| Formula | Symmetry | System | Method | Remark | Result | experimental value |
|---|---|---|---|---|---|---|
| HfCoNiSi2 | P4/nmm | - | PBEsol | - | mean density of states in a window of roughly ±0.2 eV centred on EF 0.527 states/eV per atom | - |
| C15 HfZn2 | - | - | LDA | doubtful: the average over energy may be far from the value at the Fermi level itself, and can even change the other way | mean density of states in a window of roughly ±0.4 eV centred on EF 0.918 states/eV per atom | - |
| B2 RuAl | Pm-3m | (110) surface, 8.4 Å film | PBE | doubtful: it includes the strain energy of another functional's geometry | surface energy γ 2.21 J/m² | - |
| (1 0 0) ReGe2 surface | C2/m, No. 12 | slab thickness = 4.0 Å | LDA | - | calculated band gap Eg 0.00 eV | - |
| KF | Fm-3m, No. 225 | - | HSE06@PBE | - | calculated smallest valence-to-conduction band gap at the same k-point 8.444 eV | band gap 10.7 eV (rocksalt) |
| TbYGa4 | P6/mmm, No. 191 | - | r2SCAN | doubtful | mean density of states in a window of roughly ±0.4 eV centred on EF 0.734 states/eV per atom; spin polarization P close to the Fermi level -49.00 % | - |
| TaNb2CN2 | P-6m2 | neutral C vacancy, under +1.5% of biaxial strain in the (0001) plane (on the ordered crystal's own axes), 24-atom cell | PBEsol | - | mean density of states in a window of roughly ±0.4 eV centred on EF 0.345 states/eV per atom | - |
| SiGeO4 | P-421m, No. 113 | - | rigid-ion Morse (force field) | - | volume 8.9 Å^3/atom | - |
| V2ZnAl | P4/mmm | (110) surface, 3.7 Å film | PBE | - | workfunction 3.50 eV | - |
| MnFeCo2P2 | Pmn21, No. 31 | - | SevenNet-l3i5 (machine-learned potential) | - | polycrystalline shear modulus in the Voigt-Reuss-Hill approximation 59.68 GPa; aggregate Young's modulus Y (VRH) 155.7 GPa; highest zone-center phonon frequency of the computed cell 422.9 cm⁻¹; energy of mixing ΔE_mix (reference states: MnCoP and FeCoP, both in space group Pnma) 16.90 meV/atom; Poisson's ratio (Voigt–Reuss–Hill average) 0.304; longitudinal sound velocity vl (polycrystalline) 5.399 km/s | - |
| Zr2Pt2SeS7 | - | ultrathin sheet | WC | doubtful | electron affinity χ 5.25 eV | - |
| Si-I | - | - | PBEsol | - | lattice parameter a 5.431 Å; D_calc 2.329 g/cm3; mean NN distance 2.352 Å; smallest separation between two non-hydrogen atoms 2.352 Å | a = 5.43 Å (diamond, 300 K), density 2.329 g/cm³ (diamond, 300 K) |
| zinc-blende CuCl | F-43m | (110) surface, 11.5 Å film | HSE06 | doubtful: the cells may differ in a second way, such as a distortion that only some of them made, so their differences needn't come from the stated change | calculated smallest valence-to-conduction band gap at the same k-point 3.258 eV | bulk CuCl (F-43m): band gap 3.3 eV (approximate) |
| CdAl2Se4 | I41/amd, No. 141 | Hg on the Cd site (Hg_{Cd}), 1 out of 4 | LDA | - | calculated largest energy gap near the Fermi level 1.091 eV; calculated gap between the highest occupied and lowest unoccupied levels 1.091 eV | undoped CdAl2Se4 (I-4): band gap 2.95 eV (single crystal, 295 K, transmittance and reflectance) |
| Cs2ClBr | R-3m, No. 166 | Se on the Br site (Se_{Br}), 1 out of 7 | PBEsol+D3(BJ) | doubtful: it includes the strain energy of another functional's geometry | energy of substitution 3.53 eV | - |
| (10-11) ilmenite-type NaNbO3 surface | - | slab thickness = 17.7 Å | HSE06@PBE | - | electron affinity χ 1.89 eV | - |
| Mg4Cd4S4TeSe3 | Imm2, No. 44 | - | r2SCAN+rVV10 | doubtful: it includes the strain energy of another functional's geometry | formation energy from the elements -1.11 eV atom⁻¹ | - |
| ZrSe2 | - | ultrathin sheet | GLLB-SC | - | orientationally averaged effective hole mass (harmonic average) 0.228 m0 | - |
| (1 1 0) zinc-blende AlP surface | F-43m, No. 216 | slab thickness = 15.6 Å | PBEsol | - | electron affinity χ 4.54 eV | - |
| TaMoS2Se2 | P3m1, No. 156 | biaxially strained by -1.5% in the (0001) plane | PBE+D3(BJ) | doubtful: the average over energy may be far from the value at the Fermi level itself, and can even change the other way | mean density of states in a window of roughly ±0.4 eV centred on EF 0.357 states/eV per atom | - |
| (0 0 1) FeB-type MnB surface | - | slab thickness = 8.2 Å | revPBE | - | workfunction 4.68 eV | - |
| TiS3 | - | ultrathin sheet | r2SCAN | - | electron affinity χ 5.04 eV | - |
| (0 0 1) rock-salt HfC surface | - | slab thickness = 18.4 Å | PET-OMAD-S (machine-learned potential) | - | surface energy γ 1.91 J/m² | HfC (phase not stated): mean surface energy 1.825 J/m² (1773 K, multiphase equilibrium) |
| Ti3MoSi3Ge | Pmm2, No. 25 | Ga on the Si site (Ga_{Si}) (site 3 of 3), (001) biaxial strain ε∥ = -2.4% (ordered-cell indexing), 8.33% Ga | PBEsol | - | lattice parameter a 3.415 Å; cell parameter along the b axis 4.316 Å; lattice parameter c 7.760 Å; average distance from the impurity site to the 12 nearest atoms 2.755 Å; ΔV_atom/V_atom 0.462 % | - |